Calculated properties

4H-tin(IV) sulfide, strained +1.8% in shear between [0001] and [1-100]
functional: r2SCAN+D3(BJ)
remark: without LO-TO splitting
highest Γ-point phonon frequency: 363 cm^-1
experiment: unstrained SnS2 (P-3m1): highest zone-centre phonon = 339 cm⁻¹ (single crystal, room-temperature far-infrared reflectivity)

rhombohedral Ba2BiNbO6 (space group R-3, No. 148)
functional: optB88-vdW
V/N: 16.2 A^3/atom

rhombohedral Mg7ZnO8 (space group R-3m, No. 166)
functional: DFT-r2SCAN
a-axis lattice constant: 2.974 Å
unit cell dimension c: 58.26 Å
theoretical density: 4.057 g/cm^3
mean nearest-neighbour (NN) spacing: 2.099 Å

tetragonal MnIn (space group P4/mmm, No. 123)
functional: AM05
calculated energy gap: 0.00 eV

monoclinic AlNbO4 (aluminium niobate) (space group P2/c, No. 13)
functional: DFT-r2SCAN
frequency of the lowest Γ-point optical mode (negative values denote imaginary frequencies): 155.9 cm^-1
mean electronic dielectric constant ε∞: 4.634
orientationally averaged refractive index in the long-wavelength limit: 2.153

InGa2N2Sb (space group Cm)
functional: MACE-MPA-0 (machine-learned potential)
Hill shear modulus: 17.94 GPa
Hill-averaged Young's modulus: 47.21 GPa
Poisson's ratio (Hill): 0.316
longitudinal sound speed in the polycrystalline material: 3.465 km/s
transverse wave speed cT in a polycrystalline solid: 1.797 km/s
elastic-constant Debye temperature TD: 220.1 K

C49 hafnium digermanide, -4.5% biaxial strain in (010), no Poisson relaxation
functional: MACE-MPA-0 (machine-learned potential)
frequency of the lowest Γ-point optical mode (negative values denote imaginary frequencies): 82.87 cm^-1

triclinic Ag2HgBr2I2 (space group P1, No. 1)
functional: DFT-HSE06
V/N: 36.7 A^3/atom

orthorhombic PtPd3 (space group Cmmm, No. 65)
functional: DFT-HSE06
remark: doubtful: it includes the strain energy of another functional's geometry
formation energy per atom: -0.02 eV per atom

monoclinic ZrNbPd2Ga2 (space group Pm, No. 6)
functional: DFT-HSE06
V/N: 16.2 A^3/atom

La2CuAuZn4Sn2 (space group Amm2)
functional: AM05
average DOS within approximately ±0.4 eV of the Fermi level: 0.419 states/eV per atom

tetragonal TiGe2 (titanium digermanide) (space group I4/mmm, No. 139)
functional: DFT (LDA)
average DOS within approximately ±0.2 eV of the Fermi level: 0.904 states/eV per atom
mean magnitude of the group velocity on the Fermi surface: 4.255 10⁵ m/s